{"formula": "distrontium stannate (Sr2SnO4)", "sg": "P4_2/ncm, No. 138", "case": "substitutional tungsten on the tin site, substituted fraction x = 1/4", "xc": "DSH", "calculated largest spacing between adjacent energy levels near the Fermi level [eV]": 2.816, "calculated HOMO-LUMO gap [eV]": 2.648, "total magnetization of the cell [μB]": 2, "highest spin moment of any atom [μB]": 1.096, "lab value": "undoped Sr2SnO4 (Cmce): optical gap 4.6 eV (roughly, at an unstated temperature, by optical absorption)"}
{"formula": "Ti2Pd2InSb", "sg": "Fdd2", "case": "neutral Ti interstitial, 24-atom cell, from the pure elements", "xc": "N12", "remark": "doubtful: it includes the strain energy of another functional's geometry", "defect formation energy [eV]": -0.18}